Pb$_{2}$MgSeTe$_{2}$ (space group P3m1), Ag replacing Pb (next to 6 Te), site fraction 1/8 by PBE (remark: doubtful: it includes the strain energy of another functional's geometry) -> substitution energy 1.5 eV
Pd$_{2}$Ni$_{2}$SiGe$_{3}$ (space group Pm), Al replacing Si, site fraction 1/4 by PBEsol -> density of states within about 0.4 eV of the Fermi level 0.317 states/eV per atom
FeNiB$_{2}$(100) slab (space group Pmn2$_{1}$), film 7.7 angstroms in thickness by RPBE (remark: doubtful: it includes the strain energy of another functional's geometry) -> surface energy 2.7 J/m2
CdI2-type CoO$_{2}$, 2D form, 1L by HSE06 -> largest spin moment on one atom 1.146 μB
monoclinic ZrO2 (space group P21/c), (001) surface, 10.4 Å film by SevenNet-l3i5+D3(BJ) (machine-learned potential) -> surface energy 1.6 J/m2; vs experiment: ZrO2 (monoclinic, P21/c): mean surface energy 2.9 J/m² (surface enthalpy, hydrated surface, averaged over facets, calorimetry on nanoparticles)
SnGeSSe (space group Pm), 2D form, 4L by HSE06 -> calculated band gap 1.2 eV
Pb$_{2}$MoWO$_{8}$ (space group I-4) by PET-OMAD-S (machine-learned potential) -> transverse speed of sound in a polycrystal 1.769 km/s, elastic Debye temperature 241.1 K
rock-salt CaSe(001) slab, film 8.8 angstroms in thickness by PBE+D3 -> calculated smallest direct gap 2.440 eV; vs experiment: bulk CaSe (Fm-3m): smallest direct gap 4.9 eV
NbMoS$_{4}$ (space group Pmma), Bi replacing Nb, site fraction 1/4 by PBE+D3(BJ) -> substitution energy 5.5 eV
chalcopyrite ZnGeAs$_{2}$ (space group I-42d) by PBEsol -> density 5.326 g/cm³, mean distance to the nearest neighbour 2.440 Å, lattice constant a 5.661 Å, lattice constant c 11.20 Å, mean distance from Zn to its 4 nearest neighbours 2.437 Å; vs experiment: density 5.32 g/cm³ (chalcopyrite), a = 5.67, c = 11.14 Å (chalcopyrite)
ordered TiSi$_{0.5}$Ge$_{0.5}$ (space group C2/m) by LDA -> energy of formation -0.5 eV/atom
Zn$_{4}$TeS$_{2}$Se (space group Pm) by Stillinger-Weber (force field) -> transverse speed of sound in a polycrystal 2.719 km/s, elastic Debye temperature 319.1 K